First-principles data

Formula & Space group & System & Theory & Result & experiment \\
\hline
Si$_6$C$_5$Sn & P3m1 & pressure: 1 GPa & r²SCAN+rVV10 & lattice parameter along the a axis 2.931 Å; length of lattice vector c 20.23 Å; density 3.832 g/cm3; avg. NN distance r$_{NN}$ 1.914 Å; shortest Sn nearest-neighbour distance 2.693 Å; distance from tin to the furthest atom in its first coordination sphere 2.931 Å & - \\
CoNi$_5$ & C2/m & - & DFT-PBEsol & lattice parameter along the a axis 4.241 Å; unit-cell parameter b 7.341 Å; length of lattice vector c 4.243 Å; density 9.402 g/cm3; avg. NN distance r$_{NN}$ 2.441 Å; β (conventional cell) 109.6 degrees & - \\
HfZrTaSe$_6$ & P3m1 & -0.5% biaxial strain parallel to (0001) & r²SCAN+D3(BJ) & lattice parameter along the a axis 3.655 Å; length of lattice vector c 18.63 Å; density 7.123 g/cm3; avg. NN distance r$_{NN}$ 2.644 Å; shortest Zr nearest-neighbour distance 2.663 Å; distance from zirconium to the furthest atom in its first coordination sphere 2.665 Å & - \\
Cd$_3$Be$_2$Se$_4$Te & R3m & +2% strain applied along the [0001] axis & hybrid DFT (HSE06) & lattice parameter along the a axis 4.072 Å; length of lattice vector c 52.95 Å; density 5.232 g/cm3; avg. NN distance r$_{NN}$ 2.486 Å; shortest Be nearest-neighbour distance 2.226 Å; distance from beryllium to the furthest atom in its first coordination sphere 2.445 Å & - \\
Cu3Al5 & C2/m & at 4 GPa & DFT (r2SCAN) & lattice parameter along the a axis 11.23 Å; unit-cell parameter b 2.738 Å; length of lattice vector c 8.683 Å; density 5.008 g/cm3; avg. NN distance r$_{NN}$ 2.548 Å; shortest Cu nearest-neighbour distance 2.545 Å & - \\
wurtzite CdTe & P6$_3$mc & - & hybrid DFT (HSE06) & lattice parameter along the a axis 4.636 Å; length of lattice vector c 7.597 Å; density 5.638 g/cm3; avg. NN distance r$_{NN}$ 2.841 Å; shortest Te nearest-neighbour distance 2.841 Å; distance from tellurium to the furthest atom in its first coordination sphere 2.846 Å & a = 4.57, c = 7.47 Å, density = 5.9 g/cm³ (wurtzite, 300 K) \\
V$_2$WO$_8$ & Cmm2 & - & DFT (r2SCAN) & lattice parameter along the a axis 3.693 Å; unit-cell parameter b 19.27 Å; density 4.862 g/cm3; avg. NN distance r$_{NN}$ 1.742 Å; distance from vanadium to the furthest atom in its first coordination sphere 1.998 Å & - \\
Co6PtNi & C2/m & -2.4% uniaxial strain along [100] & DFT-PBEsol & lattice parameter along the a axis 7.702 Å; unit-cell parameter b 3.585 Å; length of lattice vector c 7.127 Å; density 11.46 g/cm3; avg. NN distance r$_{NN}$ 2.417 Å; shortest Ni nearest-neighbour distance 2.418 Å & - \\